Simulation summary

crystal, space group, system, functional, remark, magnetization M [Bohr magnetons per atom], lab value
Ba2HgFeS4, P4/mmm, -, HSEsol, -, 0.5, -
Fe2HgN2O8, "Fddd, orthorhombic", -, PBE+U, -, 0.0, -
KCr11O17, "R3m, rhombohedral", -, r2SCAN, -, 1.1, -
L12 PtNi3, "Pm-3m, cubic", -, LDA, -, 0.5, "saturation moment per atom = 0.415 μB (Cu3Au type, 0 K, ordered state)"
Mo2Co, "Fm-3m, cubic", -, PBE, not the ground state; doubtful, 0.1, -
MnCoPt4Al2, R-3m, at 15 GPa, PBEsol, -, 0.7, -
VReS3Te, "P3m1, trigonal", cell parameters taken from WReS3Te, vdW-DF2, -, 0.1, -
Co2Ni2Cu, R3m, +1.5% biaxial strain in the (0001) plane, PBE, -, 0.9, -
Sr2HfRuO6, "C2/m, monoclinic", -, TPSS, -, 0.2, -
Bi2FeAlO6, "R3, rhombohedral", "+3% [0001] uniaxial strain, lateral dimensions fixed", PW91, -, 0.5, -
Sr2RhO4, "I4/mmm, tetragonal", at a pressure of 15 GPa, LDA, -, 0.0, -
Fe5Co4Ni, "P4/mmm, tetragonal", under biaxial strain of +1% in the (001) plane, PBEsol, -, 2.1, "unstrained Fe5Co4Ni (alloy, Im-3m): saturation moment per atom = 2.126 μB (300 K, VSM saturation at room temperature)"
hexagonal perovskite RbNiCl3, -, -1% [0001] uniaxial strain, PBE+U, -, 0.4, -
MnTe, Fm-3m, spins ferromagnetic, PW91, -, 2.1, -
MnVN2, "R-3m, rhombohedral", -, r2SCAN, -, 1.1, -
Mn3Fe9Co4, Pmmm, +0.75% uniaxial strain along [001], PBEsol, -, 2.1, -
B2 MnNi, Pm-3m, -, AM05, -, 2.1, -
Li2Fe3TeO8, "P63mc, hexagonal", under biaxial strain of +3% in the (0001) plane, PBE, -, 1.0, -
PdNi, "R-3m, rhombohedral", -1.5% [11-20] uniaxial strain, PBEsol, -, 0.5, -
CoZnTe2, P3m1, +0.75% biaxial strain in the (11-20) plane, PBE, -, 0.5, -
AgNaNiF4, "I4mm, tetragonal", -, vdW-DF-cx, -, 0.3, -
Eu2Zn5Si3, "P4mm, tetragonal", -, PBE+U, -, 1.4, -
FeTaS2Se2, "P-6m2, hexagonal", -, rVV10, -, 0.3, -
GdAuIn, "P-62m, hexagonal", [11-20]–[0001] shear strain: +1.5%, PBE, -, 2.4, -